Within PET-OMat-S (machine-learned potential), Ag2Mg [Fd-3m] is found to have a bulk modulus of 65 GPa.
Al [Fm-3m] was studied in r2SCAN+rVV10, where its average volume per atom equals 15.8 Å³/atom. As measured, it has a volume of 16.60 Å³/atom (diffraction).
MgCo6Ge6 [P6/mmm] (+1.5% biaxial strain in the (0001) plane) was studied in DFT (PBEsol), where its calculated VBM–CBM gap equals 0.00 eV.
Zn3S2Se [C222] (+2.4% uniaxial strain along [010]) was studied in DFT (PBE), where its average volume per atom equals 19.4 Å³/atom.
Within rev-vdW-DF2, niggliite (SnPt) is found to have an electronic DOS in a window of about ±0.2 eV centered on the Fermi energy of 0.398 states/eV per atom and a Fermi-surface average of vF of 9.435 10⁵ m/s.
Within DFT-LDA, antifluorite Na2Se (+2% uniaxial strain along [001], other dimensions held) is found to have a strain energy of 1.560 meV atom⁻¹ and an axial stress under uniaxial loading (tensile positive) of 1.007 GPa.
Within PET-MAD-S 1.6 (machine-learned potential), TlKI2 [P-3m1] is found to have an average volume per atom of 44.3 Å³/atom.
Ni2AgTe4 [Fd-3m] was studied in PET-OMat-S (machine-learned potential) (remark: without LO-TO splitting), where its ω_max(Γ) equals 217 1/cm.
HfZrGeTiO8 [I-4] was studied in HSE06 hybrid DFT, where its calculated VBM–CBM gap equals 4.93 eV.
Within DFT (PBEsol), GaInAsSb [Pmm2] (+1.5% biaxial strain in the (001) plane, other dimensions held) is found to have a strain energy of 4.037 meV atom⁻¹ and an avg. in-plane stress (+ = tension) of 1.685 GPa.
VNaO2 [C2/m] was studied in PET-OMat-S (machine-learned potential) (remark: doubtful: the cell is unstable against strain in DFT), where its bulk modulus equals 111 GPa.
Within DFT-LDA, Ti2ZrBa3O9 [Pmm2] (remark: doubtful: it includes the strain energy of another functional's geometry) is found to have a formation energy from the elements of -3.54 eV per atom.
Within PBEsol+D3(BJ), SnO [Pmn2_1] (+0.5% uniaxial strain along [001]) (remark: doubtful: it relaxed to a cell whose proportions differ from the given one's by over 8%; without LO-TO splitting) is found to have an ω_max(Γ) of 458 1/cm.
ZrHfO4 [P-4m2] (-0.8% biaxial strain in the (110) plane) was studied in DFT (PBEsol), where its ε(0) equals 45.8. Experiment gives Hf0.5Zr0.5O2 (alloy, Pca21) a static permittivity of 33.66 (at 100 kHz, 12 nm ALD ferroelectric film between TiN electrodes, annealed at 500 °C, from butterfly-shaped voltage sweep, capacitance-voltage).
W3MnRb2O12 [R-3m] was studied in PBE+U, where its formation energy from the elements equals -2.22 eV per atom.
Within DFT-LDA, a sheet of MoS2 is found to have an electron affinity (EA) of 4.31 eV.
A 2D sheet of WSeTe was studied in DFT (PBE) (remark: doubtful), where its IP equals 4.55 eV.
Within DFT (PBEsol), Co6TaGeSi [P-6] is found to have a formation energy from the elements of -0.14 eV per atom.
Within LAK, Nb2CGe [R-3m] (on the lattice of Nb2CSi) is found to have an electronic DOS in a window of about ±0.2 eV centered on the Fermi energy of 0.516 states/eV per atom and a Fermi-surface average of vF of 5.094 10⁵ m/s.
Within DFT (PBEsol), GaInSc2O6 [P-6m2] is found to have an average volume per atom of 12.1 Å³/atom.
NbRuN2 [P4/mmm] (at 6 GPa) was studied in AM05, where its electronic DOS in a window of about ±0.2 eV centered on the Fermi energy equals 0.541 states/eV per atom and its Fermi-surface average of vF equals 4.020 10⁵ m/s.
Within SevenNet-l3i5 (machine-learned potential), VTa2Si6 [C222] (-3% biaxial strain in the (001) plane) is found to have an average volume per atom of 13.7 Å³/atom.
ScGa2AlN4 [P-42m] (at 16 GPa) was studied in SevenNet-0 (machine-learned potential), where its average volume per atom equals 11.2 Å³/atom.
Rb2AgSbCl6 [Fm-3m] was studied in TPSS, where its me* equals 0.36 m₀.
Within r2SCAN+D3(BJ), SnPbBr6 [R3] is found to have a me* of 1.23 m₀.
Cd6SeTe5 [P3m1] was studied in MACE-MPA-0 (machine-learned potential), where its average volume per atom equals 35.8 Å³/atom.
Within rev-vdW-DF2, ZnNiN2Cl2 [Amm2] is found to have a formation energy from the elements of 0.18 eV per atom.
Within PET-OMat-S (machine-learned potential), CrW2O9 [P4/mmm] is found to have a Hill shear modulus of 106.6 GPa, an aggregate Young's modulus Y (VRH) of 259.6 GPa, a single-crystal elastic constant C11 of 490.8 GPa, a single-crystal elastic constant C12 of 19.77 GPa, a single-crystal elastic constant C13 of -7.08 GPa and a single-crystal elastic constant C33 of 399.3 GPa.
Within DFT-LDA, BSbO4 [I41/amd] is found to have a calculated minimum direct band gap of 1.146 eV.
Within r2SCAN meta-GGA, L12-ordered Au3Ag (+1.5% biaxial strain in the (001) plane, other dimensions held) is found to have an electronic DOS in a window of about ±0.2 eV centered on the Fermi energy of 0.268 states/eV per atom, a Fermi-surface average of vF of 10.48 10⁵ m/s, a strain energy of 6.691 meV atom⁻¹ and an avg. in-plane stress (+ = tension) of 3.926 GPa.
rhombohedral TiBaO3 [R3m] (+2% uniaxial strain along [0001]) was studied in DFT (PBE), where its lowest ω_opt(Γ) (< 0 if imaginary) equals 146.3 1/cm, its mean clamped-ion dielectric constant equals 5.340, its long-wavelength index of refraction (isotropic average) equals 2.311 and its signed birefringence (nε − nω) equals -0.158. In experiments on unstrained TiBaO3 (P4mm), the electronic permittivity is 5.76 (square of refractive index) and the size of the birefringence is 0.064 (single crystal, at 600 nm). In experiments on unstrained TiBaO3 (cubic), the refractive index is 2.42 (single crystal, above 130 C).
cubic SrTiO3 [Pm-3m] (-2% biaxial strain in the (001) plane) was studied in PET-OMAD-S (machine-learned potential), where its average volume per atom equals 11.4 Å³/atom. In the lab, unstrained SrTiO3 (Pm-3m) shows a volume of 11.85 Å³/atom (diffraction).